Calculated properties

## orthorhombic PtSi, compare: elements
DFT-PBEsol results
PBEsol equilibrium volume: 14.89 A^3/atom
PBEsol formation energy: -0.734 eV/atom
expt.: volume = 14.79 Å³/atom (diffraction), formation enthalpy = -120 kJ/mol (298.15 K)

## Ba2MgTe3 (Pnma), compare: mixture
DFT-PBEsol results
PBEsol equilibrium volume: 36.04 A^3/atom
PBEsol formation energy: -1.485 eV/atom

## Ga3Ir (No. 136), compare: mixture
DFT-PBEsol results
PBEsol equilibrium volume: 17.39 A^3/atom
PBEsol formation energy: -0.348 eV/atom
expt.: formation enthalpy = -165 kJ/mol (298 K, direct synthesis calorimetry)

## Al2Ca4O11Si2 (No. 5), compare: mixture
DFT-PBEsol results
PBEsol equilibrium volume: 10.74 A^3/atom
PBEsol formation energy: -3.100 eV/atom

## Al4W (No. 8), compare: mixture
DFT-PBEsol results
PBEsol equilibrium volume: 15.84 A^3/atom
PBEsol formation energy: -0.139 eV/atom

## Co2HgS4 (No. 227), compare: mixture
DFT-PBEsol results
PBEsol equilibrium volume: 16.51 A^3/atom
PBEsol formation energy: -0.429 eV/atom

## Y3InN (Pm-3m), compare: mixture
DFT-PBEsol results
PBEsol equilibrium volume: 21.58 A^3/atom
PBEsol formation energy: -1.126 eV/atom

## MoZn7 (Fm-3m), compare: mixture
DFT-PBEsol results
PBEsol equilibrium volume: 14.09 A^3/atom
PBEsol formation energy: -0.015 eV/atom

## Co4Fe3Mn (No. 229), compare: elements
DFT-PBEsol results
PBEsol equilibrium volume: 11.07 A^3/atom
PBEsol formation energy: 0.001 eV/atom
maximum local magnetic moment (PBEsol): 2.88 μ_B

## Co2Ge (No. 62), compare: mixture
DFT-PBEsol results
PBEsol equilibrium volume: 11.08 A^3/atom
PBEsol formation energy: -0.207 eV/atom
maximum local magnetic moment (PBEsol): 0.51 μ_B

## TiCoPt (Cmcm), compare: mixture
DFT-PBEsol results
PBEsol equilibrium volume: 13.26 A^3/atom
PBEsol formation energy: -0.667 eV/atom
maximum local magnetic moment (PBEsol): 0.00 μ_B

## Ag7Na6 (No. 166), compare: mixture
DFT-PBEsol results
PBEsol equilibrium volume: 21.37 A^3/atom
PBEsol formation energy: -0.029 eV/atom